Simulation summary

Calculations on Sr3Tl6As4P2 (No. 2) with PET-OMAD-S (machine-learned potential) yield a G_Hill of 23.32 GPa, a Young's modulus (Voigt–Reuss–Hill average) of 59.01 GPa, a maximum zone-centre vibrational frequency of the computational cell of 246.5 1/cm, a mixing enthalpy with respect to R-3m SrTl2As2 and R-3m SrTl2P2 of 0.825 meV atom⁻¹, a polycrystalline Poisson's ratio ν (Hill average) of 0.265 and a longitudinal wave velocity of the polycrystalline aggregate of 3.194 km/s. Calculations on the (010) surface of TaWMo2 (Immm) (6.7 Å film) with r²SCAN+SOC yield a mean density of states in a window of roughly ±0.2 eV centred on EF of 0.965 states/eV per atom. Calculations on a Zn_Co[0] center in spinel ZnCo2O4 (cell size N_atoms = 28) with DFT (r2SCAN) yield a calculated widest band gap in the vicinity of the Fermi level of 1.165 eV and a calculated HOMO-LUMO gap of 0.000 eV. Experiment gives ZnCo2O4 (Fd-3m) a band gap of 1.3 eV (film, x-ray photoemission and absorption with optical spectroscopy). With DFT (r2SCAN), we obtain for a V_F[0] center in CuF3 (No. 204) (cell size N_atoms = 32) an average outward relaxation of the first-neighbor shell around the defect of 0.031 Å and a maximum host-atom displacement Δr_max of 0.145 Å. With PBEsol+DMFT, we obtain for Ti substituting for Ni in O1-NiO2 (P-3m1) (1 in 9) a maximum long-time d-shell magnetic moment in the paramagnetic phase of 0.044 μ_B and a largest instantaneous d-shell moment m_inst of 1.197 μ_B. With DFT (r2SCAN), we obtain for N substituting for O (2-fold site) in NaBiHf2O6 (C2/m) (1 in 18) a net magnetic moment of the simulation cell (spin only) of 1 μ_B and a max. atomic spin moment ms of 0.703 μ_B. Calculations on MgZn2Hg2S3Se2 (C2) with DFT (PBEsol) yield a direction-averaged hole mass mh (harmonic mean) of 0.236 m_0 and a mixing enthalpy with respect to I-4m2 MgZn4S3Se2 and I-4m2 MgHg4S3Se2 of 3.337 meV atom⁻¹. With DD-RSH-CAM, we obtain for Ba2GeO4 (No. 11) a calculated band gap of 7.27 eV. With GAM, we obtain for the (10-11) CaMg6Zn6 surface (No. 191) (4.2 Å thick layer) a workfunction of 3.49 eV. With DFT (r2SCAN), we obtain for a B_i[0] center in anti-CdI2-type CTa2 (cell size N_atoms = 27) a maximum host-atom displacement Δr_max of 0.136 Å. Calculations on Ga substituting for Zn (site 6 of 6) in CdZn3S2Te2 (Cm) (1 in 12) with PBE0 (remark: doubtful) yield a net magnetic moment of the simulation cell (spin only) of 0.500 μ_B and a max. atomic spin moment ms of 0.159 μ_B. Calculations on ScGaAl8N10 (No. 8) with hybrid DFT (HSE06) yield a volume of 10.9 Å3/atom. Calculations on a Mo_Nb center in Zr3NbN4 (No. 166) (1 of 4 replaced) with DFT (r2SCAN) yield a mean density of states in a window of roughly ±0.4 eV centred on EF of 0.344 states/eV per atom. Calculations on Pd2TeSeO6 (Cm) with r²SCAN+rVV10 (remark: doubtful) yield a direction-averaged hole mass mh (harmonic mean) of 2.279 m_0. With hybrid DFT (HSE06), we obtain for ZrPd2O6 (P-31m) a calculated widest band gap in the vicinity of the Fermi level of 2.892 eV and a calculated HOMO-LUMO gap of 2.892 eV. With r²SCAN+SOC, we obtain for Hf4NbMoC2N4 (P1) (remark: doubtful: it includes the strain energy of another functional's geometry) an E_f of -1.25 eV per atom. With DFT (LDA), we obtain for the (110) Ni4AgAl5 surface (No. 123) (4.1 Å thick layer) (remark: doubtful: it includes the strain energy of another functional's geometry) a surface energy of 1.82 J/m². Calculations on Co6NiAgCu4 (No. 8) with EAM (force field) yield a B0 of 131 GPa. With PET-OMAD-S (machine-learned potential), we obtain for the (100) V8Ir surface (No. 139) (17.8 Å thick layer) a surface energy of 3.05 J/m². Calculations on TiV4Pt5 (P4/mmm) with MACE-MPA-0 (machine-learned potential) yield a volume of 14.5 Å3/atom. Calculations on Er substituting for In in thortveitite-type In2Ge2O7 (1 in 6) with DSH yield a calculated widest band gap in the vicinity of the Fermi level of 5.588 eV, a calculated HOMO-LUMO gap of 5.588 eV, a net magnetic moment of the simulation cell (spin only) of 3 μ_B and a max. atomic spin moment ms of 2.995 μ_B. As measured, undoped In2Ge2O7 (C2/m) has a band gap of 4.43 eV. Calculations on Hf2TiTaN (P4/mmm) with r²SCAN+SOC yield a mean density of states in a window of roughly ±0.4 eV centred on EF of 0.656 states/eV per atom. Calculations on a V_Bi[0] center (site 2 of 3) in MgBi4O8 (No. 2) (26-site supercell, all Δμ = 0 relative to the elemental phases) with PET-OMat-S (machine-learned potential) yield a defect formation enthalpy ΔHf of 5.57 eV. With DFT (PBEsol), we obtain for FeAl6Si2 (No. 189) a volume of 15.1 Å3/atom.